Computed values

* ordered Zn$_{0.75}$Cd$_{0.25}$Te [P$\bar{4}$3m]: PBEsol incompressibility 48 GPa
* In5P2Sb3 [Imm2]: r2SCAN cell parameter a 4.455 Å, cell length b 22.23 Å, lattice parameter c 6.280 Å, mass density 5.348 g cm⁻³, avg. NN distance r$_{NN}$ 2.649 Å, shortest P–neighbor distance in the first coordination shell 2.560 Å
* SrZrO3 [Imma]: PBE cell parameter a 5.869 Å, cell length b 8.239 Å, lattice parameter c 5.876 Å, mass density 5.302 g cm⁻³, avg. NN distance r$_{NN}$ 2.193 Å; vs experiment: SrZrO3 (Pnma): density 5.45 g/cm³
* In4S5Se [C2], +0.5% uniaxial strain along [100]: LDA (remark: without LO-TO splitting) highest-frequency Γ mode without LO–TO splitting 336 cm^-1
* Fe3 In1 [Pm$\bar{3}$m], lattice fixed to that of Pt$_{3}$In: PBE min. optical phonon freq. at Γ (imag. as negative) 68.49 cm^-1
* gallium monophosphide: PBEsol mean atomic volume 20 Å3/atom; vs experiment: volume 20.24 Å³/atom (diffraction)
* La2CoTiO6 [P4/mmm]: RPBE (remark: doubtful) net magnetic moment μ 0.1 Bohr magnetons per atom
* HfCrNbN3 [Imm2], at 16 GPa: MACE-MPA-0 (machine-learned potential) mean atomic volume 10 Å3/atom
* alpha-Zn3P2 [P42/nmc], +1.6% uniaxial strain along [100]: PBE lattice parameter c 11.33 Å, mass density 4.528 g cm⁻³, avg. NN distance r$_{NN}$ 2.370 Å, shortest Zn–neighbor distance in the first coordination shell 2.334 Å, largest Zn–ligand distance in the first coordination shell 2.626 Å, avg. transverse strain ε$_{T}$ -0.406 %; vs experiment: unstrained Zn3P2 (P42/nmc): density 4.485 g/cm³ (300 K, pycnometry); unstrained Zn3P2 (tetragonal, P42/nmc): a = 8.1, c = 11.45 Å
* ordered AlP$_{0.6}$As$_{0.4}$ [R3m]: MACE-MPA-0 (machine-learned potential) E$_{f}$ -0.6 eV per atom
* Cd2 I1 P1 [P3m1], (0001) in-plane biaxial strain of -2.4%, no out-of-plane cell relaxation: HSE06 calculated energy gap 0.7 eV
* tetrachlorotitanium [P2/c], lattice fixed to that of HfCl$_{4}$: PBE+D3(BJ) min. optical phonon freq. at Γ (imag. as negative) 33.39 cm^-1, direction-averaged optical dielectric constant 3.590, polarization-averaged long-wavelength refractive index 1.895
* γ-trigermanium tetranitride: PBE E$_{f}$ 0.1 eV per atom; vs experiment: Ge3N4 (phase not stated): formation enthalpy -15.1 kcal/mol (298 K)
* ordered Ge$_{0.25}$Si$_{0.75}$ [R3m], -0.75% biaxial strain parallel to (0001): SevenNet-l3i5 (machine-learned potential) energy relative to the unstrained structure 1.310 meV per atom, direction-averaged in-plane stress σ$_{ip}$ (positive for tension) -1.329 GPa
* Fe2SbCl, sheet, on the lattice of Fe2AsCl: vdW-DF-cx (remark: doubtful) work function 5.0 eV
* SiO2 [P6222], at 5 GPa: non-SCC DFTB (tight binding) mean atomic volume 13 Å3/atom; vs experiment: SiO2 (P6222) at ambient pressure: volume 13.23 Å³/atom (diffraction)